formula; space group; case; theory; remark; result; measured
ordered PtS₁.₅Te₀.₅; No. 2; at 2 gigapascals; WC; -; calculated band-gap energy 0.00 eV; -
Hf2S; P63/mmc; +1.5% shear strain between [0001] and [11-20]; HSE06 hybrid DFT; -; "DOS within ~0.2 eV of EF 0.335 states/eV per atom; E_strain 1.521 meV/atom; shear stress τ 1.676 GPa"; -
Al₆PSb₅; No. 47; -; HSE06 hybrid DFT; -; DOS within ~0.4 eV of EF 0.395 states/eV per atom; -
LaTaO₄ (lanthanum tantalate); No. 61; biaxial ε∥ = +2.4%, (001) plane; HSE06 hybrid DFT; -; "unit-cell edge length a 7.710 Å; b 8.087 Å; cell length c 10.90 Å; crystal density 7.505 g/cm3; average nearest-neighbor distance 2.020 Å; d_min(Ta–first shell) 1.905 Å"; LaTaO4 (Pbca): a = 7.464, b = 7.829, c = 11.218 Å (diffraction, on the paper's own axes)
Mo₄TaZr; No. 65; -; rMS-RPBEl; -; DOS within ~0.2 eV of EF 0.529 states/eV per atom; -
InCoFe; No. 156; -; r2SCAN meta-GGA; -; "DOS within ~0.2 eV of EF 0.769 states/eV per atom; spin polarization near the Fermi level -54.83 %; largest single-site spin moment (m_max) 2.920 μ_B"; -
PbZrO₃ (PZO); No. 167; -; r2SCAN meta-GGA; -; "optical absorption threshold at 10 per micron 3.680 eV; optical reflectance for 589 nm light 19.25 %; refractive index at a wavelength of 589 nm 2.563; optical extinction coefficient at a wavelength of 589 nm 0.000; refractive index at a wavelength of 193 nm 2.463; optical extinction coefficient at a wavelength of 193 nm 1.814"; PbZrO3 (Pbam): refractive index = 2.18 (at 589 nm, middle principal value)
AgCu₄; No. 87; -; GGA-PBEsol; -; calculated band-gap energy 0.00 eV; -
NiPt₂Zr₃Ge₃; No. 156; +1% equibiaxial strain in (112̄0), other strain components zero; r2SCAN+SOC; doubtful; electron band mass 1.19 m_0; -
VO (vanadium monoxide); No. 189; -; SevenNet-l3i5 (machine-learned potential); doubtful: it relaxed to a cell whose proportions differ from the given one's by over 8%; cell volume per atom 11.6 Å^3/atom; VO (Fm-3m): volume = 8.74 Å³/atom (diffraction)
NbRh3; P63/mmc; -; PET-OMAD-S (machine-learned potential); -; cell volume per atom 14.2 Å^3/atom; NbRh3 (Pm-3m): volume = 14.34 Å³/atom (diffraction)
Co3Au3Sn2; P-4m2; -; HSE06 hybrid DFT; -; "DOS within ~0.2 eV of EF 0.210 states/eV per atom; spin polarization near the Fermi level 8.72 %; largest single-site spin moment (m_max) 1.961 μ_B"; -
Ga₄SbBi₃; No. 215; -; DFT-LDA; -; formation energy -0.02 eV atom⁻¹; -
GeSi6C3; R3m; at 3 GPa; rev-vdW-DF2; -; DOS within ~0.2 eV of EF 0.285 states/eV per atom; -
Cr₂MnB₄; No. 71; -; r2SCAN meta-GGA; -; cell volume per atom 8.0 Å^3/atom; -
Ga2BiO5; C2/c; -; AM05; doubtful: it includes the strain energy of another functional's geometry; formation energy -1.39 eV atom⁻¹; -
ZrK₂PoO₆; No. 225; -; HSE06 hybrid DFT; doubtful; hole effective mass (harmonic mean over directions) 1.423 m_0; -
SnTaZrTe₆; No. 8; -; optB86b-vdW; -; DOS within ~0.2 eV of EF 0.305 states/eV per atom; -
MgNi2Si2; Cmcm; -; MACE-MPA-0 (machine-learned potential); -; cell volume per atom 14.3 Å^3/atom; -
Ni₂PtSi₄; No. 166; -; GGA-PBEsol; -; cell volume per atom 13.5 Å^3/atom; -
FeNaH₃; No. 194; FM configuration; HSE06 hybrid DFT; -; net magnetization 0.43 μ_B/atom; -
C6H10F6N2Si; P2/c; at 4 GPa; r2SCAN+D3(BJ); -; hole effective mass (harmonic mean over directions) 3.879 m_0; -
GaRbAsH; No. 186; -; GGA-PBEsol; -; "elastic stiffness constant C33 47.47 GPa; elastic stiffness constant C44 22.37 GPa; polycrystalline Poisson's ratio ν (Hill average) 0.232; polycrystalline longitudinal sound velocity 3.951 km/s; transverse acoustic velocity vT in polycrystalline form 2.333 km/s; θD^el 271.3 K"; -
ZnAuNi₂; No. 139; biaxial ε∥ = -2.25%, (001) plane; r2SCAN meta-GGA; -; cell volume per atom 12.7 Å^3/atom; -